DFT results

| formula | symmetry | system | theory | remark | result | measured |
|---|---|---|---|---|---|---|
| TiSiC2 | R3m | - | r2SCAN | - | ΔH_f -0.23 eV atom⁻¹ | - |
| indium monophosphide | - | - | PBE | - | atomic volume 26.3 Å^3/atom | volume = 25.41 Å³/atom (diffraction) |
| α-beryllium monoxide | - | at 5 GPa | HSE03 | - | computed direct gap E_g,dir 9.495 eV | BeO (P63mc) at ambient pressure: band gap = 10.6 eV |
| sodium iodide | Fm-3m | - | PET-OMAD-S (machine-learned potential) | without LO-TO splitting | highest optical phonon frequency at Γ 113 cm⁻¹ | NaI (Fm-3m): highest zone-centre phonon = 115 cm⁻¹ (film, far-infrared transmission) |
| B6O | R-3m | -3% biaxial strain in the (0001) plane, other dimensions held | LAK | - | energy relative to the unstrained structure 33.42 meV per atom; mean biaxial stress (tension positive) -25.04 GPa | - |
| xenotime yttrium(III) phosphate | I41/amd | - | PET-OMAD-S (machine-learned potential) | - | C44 72.07 GPa; VRH Poisson's ratio 0.301; polycrystalline longitudinal elastic wave velocity v_l 7.327 km s⁻¹; speed of sound (shear waves, polycrystal) 3.906 km s⁻¹; Debye temperature from elastic constants 569.3 K | - |
| rock-salt strontium monoxide | - | - | r2SCAN | - | atomic volume 17.3 Å^3/atom | volume = 17.18 Å³/atom (diffraction) |
| Heusler LuPd2In | - | - | LAK | - | computed VBM–CBM gap 0.00 eV | - |
| wurtzite ZnO | P63mc | - | PBEsol | - | atomic volume 11.9 Å^3/atom | volume = 11.90 Å³/atom (298 K, diffraction) |
| gamma-molybdenum monocarbide | P-6m2 | at 20 GPa | r2SCAN | - | basal-plane resistivity scaling figure of merit (ρ_0λ) 15.35 10⁻¹⁶ Ω m²; ρ_0λ along c 19.12 10⁻¹⁶ Ω m² | - |
| HfWCN | P3m1 | - | r2SCAN | - | basal-plane resistivity scaling figure of merit (ρ_0λ) 10.78 10⁻¹⁶ Ω m²; ρ_0λ along c 130.4 10⁻¹⁶ Ω m² | - |
| iridium | - | -1.5% biaxial strain in the (001) plane | PBEsol | - | basal-plane resistivity scaling figure of merit (ρ_0λ) 3.714 10⁻¹⁶ Ω m²; ρ_0λ along c 3.424 10⁻¹⁶ Ω m²; energy relative to the unstrained structure 14.12 meV per atom; mean biaxial stress (tension positive) -11.16 GPa | - |